Simulation summary

formula, space group, system, measured, theory, result
Hf2GeSb3, No. 115, -, -, r²SCAN, heat of formation -0.49 eV/atom
ZnAl2GeN4, No. 121, -, -, r²SCAN, ion-clamped dielectric constant 4.87; lowest optical phonon frequency ω_opt(Γ) 193 cm⁻¹; highest Γ-point phonon frequency including LO–TO splitting 853 cm⁻¹
BaCuO2, P4/mmm, -, -, r²SCAN, magnetic moment 0.00 μB/atom
PdV2O6, No. 15, -, -, Boltzmann equation in the hybrid HSE06, "fraction of the lattice thermal conductivity due to wave-like tunneling at 300 K with the HSE06 hybrid functional 7.93 %; HSE06 Boltzmann-transport lattice thermal conductivity anisotropy (highest/lowest direction) at 300 K 1.56; smallest principal value of the HSE06 BTE lattice thermal conductivity tensor at 300 K 3.94 W/(m K); mean phonon Γ/ω (HSE06, 300 K) 2.2 %; HSE06-BTE ⟨κ_l⟩ at 300 K 4.90 W/(m K)"
Tl5Bi, No. 12, -, -, r²SCAN+rVV10, theoretical density 11.41 g cm⁻³; energy above the lowest-energy combination of other phases 0 meV/atom; E_coh per atom 2.41 eV/atom; electronic DOS g(E_F) 0.39 per eV per atom
Sr2GeS4, No. 40, -, -, r²SCAN, magnetic moment 0.00 μB/atom
Ti3Cu3O, No. 227, -, -, "Meep, on r²SCAN", image contrast of the mask's dense lines 93.0 %; mask-induced best-focus difference between two pitches 13.0 nm
NbCoSn, F-43m, temperature: 300, "thermal conductivity = 9.8 W/(m K) (polycrystal, 323 K, less the electrons' part, laser flash)", HSE, "κ_L along c at 300 K (HSE06, phonon BTE) 23.90 W/(m K)"
C14 MgCo2, P63/mmc, -, -, r²SCAN, bulk modulus B_0 124 GPa
Mg2MnF6, No. 162, -, -, r²SCAN, volume 11.4 Å³ per atom
Sc5Pd2, Cccm, -, -, "phonons alone in r²SCAN, at 300 K", "electron λ_mfp (300 K, r2SCAN, any SOC correction applied) 2.7 nm; phonon-limited electrical resistivity at 300 K (r2SCAN, including any spin-orbit correction) 98.66 uOhm cm"
KTaB2O6, No. 31, -, -, HSE, calculated band gap 5.29 eV